AuCdSb (space group P6₃mc), on the lattice of MgAuSb by DFT-PBEsol -> bulk modulus 91 GPa
PtV2Ge4 (space group R-3m) by MACE-MPA-0 (machine-learned potential) -> bulk modulus 121 GPa
HfNi2Zn (space group P4/mmm) by rVV10 -> bulk modulus 139 GPa
ordered Cs₂.₅K₀.₅As (space group P6̄m2) by SevenNet-0 (machine-learned potential) -> bulk modulus 10 GPa
KLaF₄ (space group P4/mmm) by PBEsol+U+D3(BJ) -> bulk modulus 64 GPa
Fe7Mn (space group Pmmm) by DFT-r2SCAN -> bulk modulus 155 GPa
CuSrO₂ (space group P4/mmm), on the lattice of SrAgO2 by SevenNet-l3i5 (machine-learned potential) -> bulk modulus 51 GPa
Sn₃Cu₇Pd₂ (space group Imm2) by MACE-MPA-0 (machine-learned potential) -> bulk modulus 119 GPa
Sc4RuPd2Zn (space group R-3m) by DFT-r2SCAN -> bulk modulus 115 GPa
AlB2-type TaB₂ (space group P6/mmm) by rev-vdW-DF2 -> bulk modulus 305 GPa [measured: bulk modulus 336.3 GPa (AlB2-type hexagonal, powder, equation of state from high-pressure X-ray diffraction)]
ordered Ti₀.₂₅Zr₀.₇₅Pt (space group Pmmm) by EAM (force field) -> bulk modulus 158 GPa
Sn₂Pb₄S₃Se₃ (space group Cm) by DFT-PBEsol -> bulk modulus 50 GPa